Computed values

compound & symmetry & system & measured & functional & remark & result \\
\hline
monoclinic NiCuAl$_2$ & Cm & (010) surface plane, 4.4 Å thick layer & - & BLYP & doubtful & near-Fermi-level density of states (DOS, window half-width ≈ 0.2 eV) 0.482 states/eV per atom \\
hexagonal Cu$_2$Bi$_2$Al$_2$S$_3$Cl$_8$ & P6$_3$/m & - & a = 6.587, c = 22.655 Å (single crystal, single-crystal X-ray diffraction) & PBE+D3(BJ) & - & cell length a 6.543 Å; c-axis length 22.96 Å; mass density 3.819 g/cm³; mean nearest-neighbour (NN) spacing 2.238 Å; average spacing between neighboring layers 11.48 Å \\
tetragonal SrCaSbI & P4/mmm & - & - & r2SCAN+D3(BJ) & without LO-TO splitting & maximum zone-center phonon frequency (no LO-TO splitting) 172 1/cm \\
orthorhombic BPC$_2$ & P222$_1$ & (110) surface plane, 14.3 Å thick layer & - & DFT-PBEsol & - & mean nearest-neighbour (NN) spacing 1.656 Å; film thickness t from the outermost nuclear positions 13.48 Å; separation of the closest pair of atoms 1.482 Å \\
cubic BaZrO3 & Pm-3m & neutral Li interstitial, 40-atom cell, from the pure elements & - & SCAN & doubtful: it includes the strain energy of another functional's geometry & formation energy E$_f$ 1.67 eV \\
C14 Laves phase TiFe$_2$ & - & manganese at the titanium position, 25% Mn-doped & - & rSCAN & doubtful & near-Fermi-level density of states (DOS, window half-width ≈ 0.4 eV) 0.523 states/eV per atom; degree of spin polarisation around E$_F$ 0.55 %; net spin magnetization integrated over the cell 17.85 μ_B; highest spin magnetic moment among all atomic sites 3.466 μ_B \\
B2 NiAl & Pm-3m & neutral H interstitial, 32-atom cell & - & DFT (LDA) & - & near-Fermi-level density of states (DOS, window half-width ≈ 0.4 eV) 0.388 states/eV per atom \\
orthorhombic Lu$_2$TaNbO$_8$ & Immm & - & - & MACE-MPA-0 (machine-learned potential) & - & elastic Debye temperature θ$_D$ 452.6 K \\
PbNbO3 & Pm-3m & - & - & MACE-MPA-0 (machine-learned potential) & - & cell volume per atom 14.0 A^3/atom \\
Li3PSe4 & I-42m & - & - & DFT-PBE & - & electron effective mass 1.06 mₑ \\
Fe2CoPt2Mn2Ni & C2/m & - & - & MACE-MPA-0 (machine-learned potential) & - & arithmetic mean of the Voigt and Reuss shear moduli 82.72 GPa; isotropic Young's modulus in the Voigt–Reuss–Hill (VRH) scheme 214.0 GPa; max. Γ phonon freq. (computed cell) 263.5 1/cm; ΔH$_{mix}$ relative to Fe$_2$CoPt$_2$Ni$_3$ (C2/m) and Fe$_2$CoPt$_2$Mn$_3$ (C2/m) -2.985 meV per atom \\
orthorhombic Cu$_2$SeTe & Pmm2 & silver at the copper position (8-fold site), 1/16 substitution & - & DFT-r2SCAN & - & near-Fermi-level density of states (DOS, window half-width ≈ 0.4 eV) 0.421 states/eV per atom \\
cubic Ag & Fm$\bar{3}$m & (111) surface plane, 4.8 Å thick layer & Ag (Fm-3m): mean surface energy = 1.14 J/m² & PET-OMat-S (machine-learned potential) & - & surface energy 0.70 J/m^2 \\
EuGaAl2As & P3m1 & - & - & DFT-r2SCAN & - & highest spin magnetic moment among all atomic sites 6.787 μ_B \\
orthorhombic TaVN$_2$ & Imm2 & - & - & DFT-PBEsol & - & B$_0$ 356 GPa \\
rhombohedral CsRbH$_2$ & R$\bar{3}$m & neutral rubidium-on-cesium antisite, calculated in a cell of 28 atoms & - & DFT-PBE & - & mean outward NN displacement Δr around the defect -0.091 Å; maximum atomic displacement in the host lattice 0.092 Å \\
hexagonal YGa$_2$ & P6/mmm & - & formation enthalpy = -204 kJ/mol (give or take 0.024, by direct synthesis calorimetry) & DFT-PBEsol & doubtful: it includes the strain energy of another functional's geometry & E$_f$ -0.69 eV atom⁻¹ \\
monoclinic GeSi$_2$N$_4$ & P2$_1$/m & (010) surface plane, 5.9 Å thick layer & - & PBE+D3(BJ) & doubtful: it includes the strain energy of another functional's geometry & surface energy 2.62 J/m^2 \\
zinc blende AlAs & F$\bar{4}$3m & neutral aluminum-on-arsenic antisite, calculated in a cell of 54 atoms & - & DFT (LDA) & doubtful & net spin magnetization integrated over the cell 1.979 μ_B \\
wolframite-type ScTaO4 & P2/c & (010) surface, 11.4 Å film & - & DFT-PBEsol & - & electron affinity 3.07 eV \\
HfZrO4 & P21/m & - & - & CHGNet 0.3.0 (machine-learned potential) & - & cell volume per atom 11.5 A^3/atom \\
Cd6SSe5 & R3 & neutral Cd vacancy (site 4 of 4), 24-atom cell & - & DFT (LDA) & doubtful & net spin magnetization integrated over the cell 0.465 μ_B; highest spin magnetic moment among all atomic sites 0.067 μ_B \\
beta-Ga$_2$O$_3$ & C2/m & (001) surface plane, 11.2 Å thick layer & Ga2O3 (C2/m): electron affinity = 4 eV (approximate) & DFT-r2SCAN & - & electron affinity 5.16 eV \\
rhombohedral NaLiNb$_2$O$_6$ & R3 & neutral sodium-on-lithium antisite, calculated in a cell of 40 atoms & - & DFT-PBE & - & mean outward NN displacement Δr around the defect 0.075 Å; maximum atomic displacement in the host lattice 0.123 Å \\